Simulation summary

| Compound | Symmetry | System | Theory | Result | measured |
|---|---|---|---|---|---|
| orthorhombic Al₄TaNb₃O₁₆ | Immm, #71 | neutral niobium on the aluminum site (NbAl) (site 2 of 2), cell size N_atoms = 24 | r2SCAN | mean outward shift of the defect site's first shell of neighbours 0.039 Å; largest shift of a host atom 0.181 Å | - |
| cubic TiWMoNi (110) surface | F-43m, #216 | 8.7 Å slab | PBE | surface energy 2.32 J/m2 | - |
| LaAlFe2O6 | R32 | - | WC | density of states within about 0.4 eV of the Fermi level 0.449 states/eV per atom; spin polarisation near the Fermi level -64.88 %; largest spin moment on one atom 2.591 μB | - |
| SiO2 | Pna21 | Sb substituting for Si, 25% Sb | LDA | net spin moment of the cell 1 μB; largest spin moment on one atom 0.455 μB | - |
| orthorhombic CoCuSi₂ | Pmn2₁, #31 | - | PBE | formation energy -0.21 eV/atom | - |
| cinnabar (HgS) | P3221 | - | PET-OMAD-S+D3(BJ) (machine-learned potential) | volume 21.5 Å³/atom | volume = 23.55 Å³/atom (diffraction) |
| rhombohedral cadmium chloride (CdCl₂) | R-3m, #166 | 2D sheet, 2-layer-thick film | PBE | calculated band gap 3.78 eV | bulk CdCl2 (R-3m): band gap = 6.4 eV (single crystal, near-normal-incidence reflectance) |
| orthorhombic Fe₂CoNi₅ | Pmmm, #47 | aluminum-on-iron substitution (AlFe), 1 in every 8 substituted | r2SCAN | density of states within about 0.4 eV of the Fermi level 0.491 states/eV per atom; spin polarisation near the Fermi level -42.46 %; net spin moment of the cell 40.66 μB; largest spin moment on one atom 3.084 μB | - |
| wurtzite BeO | P63mc | (11-20) surface, 5.4 Å film | PBE0@PBE | calculated smallest direct gap 8.233 eV | bulk BeO (P63mc): band gap = 10.5 eV |
| Sc₂SnO₅ | - | (001)-oriented film, ~10 Å thick, indexed on the ordered crystal's axes | rSCAN | calculated smallest direct gap 4.102 eV | - |
| monoclinic In₂GaAl₂AsSb₄ | C2, #5 | - | r2SCAN | volume 30.1 Å³/atom | - |
| TiTaWN3 | P3m1 | C substituting for N (next to 3 Ta and 3 W), 1 in 12 | r2SCAN | substitution energy 0.62 eV | - |